## HfZrNb2O8 (space group I-42m)
DFT-LDA results
remark: doubtful
density of states within about 0.4 eV of the Fermi level: 0.509 states/eV per atom

## crednerite (CuMnO<sub>2</sub>)
DFT (r2SCAN) results
remark: not the ground state
density of states within about 0.4 eV of the Fermi level: 0.060 states/eV per atom
spin polarisation near the Fermi level: 98.94 %
largest spin moment on one atom: 3.308 μB
experiment: ordered moment = 3.03 μB (for Mn, 4 K, neutron powder diffraction)

## Hf<sub>2</sub>GaSb<sub>3</sub> (space group P-4m2, no. 115), W<sub>Hf</sub>, 25% W-doped
DFT (PBEsol) results
density of states within about 0.4 eV of the Fermi level: 0.367 states/eV per atom

## NbW<sub>3</sub>S<sub>4</sub>Se<sub>4</sub> (space group P3m1, no. 156)
LAK results
density of states within about 0.4 eV of the Fermi level: 0.185 states/eV per atom

## TiAgZn<sub>3</sub>P<sub>4</sub> (space group P-43m, no. 215)
r²SCAN+SOC results
remark: doubtful
density of states within about 0.4 eV of the Fermi level: 0.376 states/eV per atom

## rock-salt ZrC (space group Fm-3m)
r²SCAN+D3(BJ)-ATM results
density of states within about 0.4 eV of the Fermi level: 0.135 states/eV per atom
shear modulus (Hill average): 174.3 GPa
Young's modulus (Hill average): 419.1 GPa
elastic constant C11: 482.9 GPa
elastic constant C12: 110.7 GPa
elastic constant C44: 166.8 GPa
experiment: shear modulus = 178 GPa (B1, 300 K), Young's modulus = 400 GPa (B1), C11 = 470 GPa (rock salt (B1)), C12 = 98.7 GPa (single crystal, 298 K, carbon-deficient, ZrC0.89 to ZrC0.94), C44 = 159.3 GPa (rock salt, single crystal)

## CuGaAl (space group F-43m), neutral Cu vacancy, 24-atom cell
DFT (r2SCAN) results
density of states within about 0.4 eV of the Fermi level: 0.291 states/eV per atom

## Be<sub>4</sub>PdZn (space group F-43m, no. 216)
DFT-LDA results
density of states within about 0.4 eV of the Fermi level: 0.169 states/eV per atom

## AlBNSb (space group P3m1, no. 156), V<sub>Al</sub><sup>0</sup>, 36-atom host supercell
DFT (r2SCAN) results
density of states within about 0.4 eV of the Fermi level: 0.092 states/eV per atom

## HfNbC<sub>2</sub> (space group Pmmm, no. 47), Ti<sub>Hf</sub>, +0.8% equibiaxial strain in (100) ∥ cubic {110}, replacing 1 in every 8
DFT-LDA results
density of states within about 0.4 eV of the Fermi level: 0.294 states/eV per atom

## Ru3Cu4Al3 (space group Pm)
DFT (r2SCAN) results
density of states within about 0.4 eV of the Fermi level: 0.540 states/eV per atom

## bcc Fe (space group Im-3m)
DFT (PBEsol) results
density of states within about 0.4 eV of the Fermi level: 0.928 states/eV per atom
spin polarisation near the Fermi level: 34.26 %
largest spin moment on one atom: 2.089 μB
experiment: ordered moment = 2.2 μB (bcc, for Fe, 0 K, neutron diffraction)